| Formula | Symmetry | System | observed | Functional | Remark | Total magnetic moment per atom [Bohr magnetons per atom] |
|---|---|---|---|---|---|---|
| BaCoTe2O8 | C2/m | (100) facet, 8.5 Å thick film | - | r2SCAN+rVV10 | - | 0.2 |
| PdNi4Cu4 | I4/mmm | (001) surface, 3.5 Å film | - | r2SCAN | - | 0.3 |
| barium iron hydride BaFe$_2$H$_6$ | - | (10-11) film, approximately 9 Å thick, indexed in the unit cell of the ordered structure | - | HSE06 | - | 0.6 |
| intermetallic Co$_2$Pt$_6$Ni(010) slab | Fmmm | thickness t = 22.5 Å | - | r2SCAN | - | 0.8 |
| cesium nickel sulfide Cs$_2$Ni$_3$S$_4$ | Fmmm | (110) face, thickness t = 10.1 Å | - | r2SCAN | - | 0.1 |
| Mn2Ga2Si | P-3m1 | (10-10) surface, 10.4 Å film | - | PBEsol | - | 0.8 |
| intermetallic Ti$_2$V$_4$Co$_5$Ir | Imm2 | - | - | HSE06 | - | 0.8 |
| molybdenum aluminum sulfide Mo$_4$AlS$_8$ | I$\bar{4}$m2 | (001) face, thickness t = 14.5 Å | - | PBEsol | - | 0.0 |
| Gd$_2$OS$_2$ | P2$_1$/c | - | - | HSE06 | - | 2.8 |
| vanadium tungsten oxide VW$_3$O$_8$ | Immm | - | - | r2SCAN | - | 0.1 |
| erbium gallium oxide Er$_3$GaO | Pm$\bar{3}$m | - | - | r2SCAN-L | - | 1.5 |
| lanthanum iron fluoride LaFeF$_6$ | Fm$\bar{3}$m | (001) face, thickness t = 8.5 Å | - | r2SCAN | - | 0.6 |
| Co4NiCu | P3m1 | (11-20) surface, 6.1 Å film | - | vdW-DF | - | 1.3 |
| CoNiCu6 | P3m1 | (11-20) surface, 3.7 Å film | - | HSE06 | - | 0.4 |
| Gd$_2$CCl | R$\bar{3}$m | - | - | r2SCAN | - | 3.6 |
| intermetallic Co$_4$Ni(110) slab | I4/m | thickness t = 3.9 Å | - | PBEsol | - | 1.6 |
| tin nickel fluoride Sn$_2$NiF$_6$ | P$\bar{3}$ | (10$\bar{1}$0) face, thickness t = 5.1 Å | - | HSE03 | - | 0.2 |
| intermetallic MnFePtNi$_3$(110) slab | P4mm | thickness t = 7.4 Å | - | SOGGA | - | 1.5 |
| FeCo5 | Cmmm | (010) surface, 10.5 Å film | - | HSE06 | - | 2.1 |
| copper manganese bismuth selenide CuMnBiSe$_3$ | P2$_1$/m | (001) face, thickness t = 16.5 Å | - | r2SCAN+rVV10 | not the ground state | 0.8 |
| intermetallic CrRu$_2$(10$\bar{1}$0) slab | P6$_3$/mmc | thickness t = 14.2 Å | - | LDA | - | 0.1 |
| intermetallic VPt$_3$Zn$_2$ | - | (110) film, film thickness ca. 8 Å, Miller indices {110} in the underlying tetragonal lattice, Au substitution at the outermost Pt positions | - | r2SCAN | - | 0.4 |
| tungsten cobalt germanide WCoGe | P$\bar{6}$2m | (10$\bar{1}$0) face, thickness t = 5.2 Å | - | PBEsol | - | 0.2 |
| intermetallic MnRh$_3$Ga$_2$(11$\bar{2}$0) slab | P$\bar{3}$m1 | thickness t = 8.5 Å | - | HSEsol | - | 0.8 |
| MnCoGe | Pnma | - | saturation moment per atom 1.387 μB (polycrystal, 5 K, SQUID magnetometry) | r2SCAN | - | 1.3 |
| intermetallic FePd$_6$Zn$_5$ | C2/m | - | - | optB88-vdW | - | 0.3 |
| intermetallic VRu | - | (110) film, thickness ~8 Å, Mn replacing the outermost Ru atoms | - | PBEsol | doubtful | 0.1 |
| UPdSn | P63/mmc | (10-10) surface, 8.5 Å film | - | HSE06 | - | 0.9 |
| intermetallic UBi$_2$(100) slab | P4/nmm | thickness t = 4.4 Å | - | r2SCAN | not the ground state; doubtful: the cell isn't fully relaxed | 0.7 |
| Mn$_2$CoS$_3$O$_3$ | Cm | - | - | HSE12s | - | 0.6 |
| copper gold oxide CuAuO$_2$ | P6$_3$/mmc | (10$\bar{1}$0) face, thickness t = 7.7 Å | - | r2SCAN | - | 0.0 |
| lanthanum chromium chloride LaCrCl$_6$ | Fm$\bar{3}$m | - | - | r2SCAN+rVV10 | - | 0.4 |